Task: estimate the HSE06 result for hexagonal CuLaO2 in P6_3/mmc, no. 194.
Answer: computed band gap E_g 3.99 eV

Task: estimate the HSE06 result for tetragonal Bi2Al3AgTe2 in P-4m2, no. 115.
Answer: computed band gap E_g 0.70 eV

Q: What does BEEF-vdW give for zinc-blende HgSe in F-43m (-1% biaxial strain in the (110) plane) (remark: without LO-TO splitting)?
A: The highest-frequency Γ mode without LO–TO splitting is 109 1/cm.
In experiments on unstrained HgSe (F-43m), the highest zone-centre phonon is 133 cm⁻¹ (90 K, Raman scattering).

Task: estimate the HSE06 result for TiZn2Si in P4/mmm.
Answer: computed band gap E_g 0.00 eV

Task: estimate the HISS+SOC result for orthorhombic SnS2 (tin disulfide) in Pbcn, no. 60.
Answer: computed band gap E_g 0.40 eV
In experiments on SnS2 (P-3m1), the band gap is 2.34 eV (indirect absorption edge at 5-300 K).

Q: What does optB88-vdW give for trigonal ordered SnS0.5Se0.5Te in P3m1, no. 156?
A: The E_f is -0.19 eV per atom.

Q: What does rVV10 give for AlScGe2O7 in C2?
A: The computed smallest valence-to-conduction band gap at the same k-point is 4.029 eV.

Task: estimate the HSE06 result for rhombohedral ordered ZnS0.2Te0.8 in R3m, no. 160.
Answer: m_e* 0.18 m_0

Q: What does HSE06+BSE give for RbCd2BO3Br2 in R32?
A: The binding energy of the first direct exciton is 1.154 eV, the optical gap (lowest bright exciton) is 3.664 eV and the n(589 nm) with excitonic effects is 1.738.

Q: What does r2SCAN give for NbCuAg in P63/mmc?
A: The DOS within ~0.4 eV of E_F is 0.337 states/eV per atom, the largest normal-mode wavenumber at the simulation cell's Brillouin-zone center is 238.2 1/cm and the energy of mixing ΔE_mix (reference states: NbCu2 and NbAg2, both in space group P6/mmm) is 37.30 meV/atom.

Task: estimate the PET-OMAD-S (machine-learned potential) result for ScInN2 in R-3m.
Answer: isotropic shear modulus μ (Hill approximation) 112.9 GPa, Young's modulus (Voigt–Reuss–Hill average) 281.3 GPa, elastic stiffness coefficient c11 358.2 GPa, elastic stiffness coefficient c12 108.6 GPa, elastic stiffness coefficient c13 94.47 GPa and elastic stiffness coefficient c33 346.1 GPa

Task: estimate the r2SCAN result for Sb2ScAlO6 in R3m (+1.5% shear strain between [1-100] and [0001]).
Answer: wavenumber of the lowest-lying optical phonon at the Brillouin zone centre (negative if imaginary) 70.37 1/cm, one-third of the trace of the high-frequency dielectric tensor 4.525 and long-wavelength refractive index n_∞ averaged over polarisation directions 2.127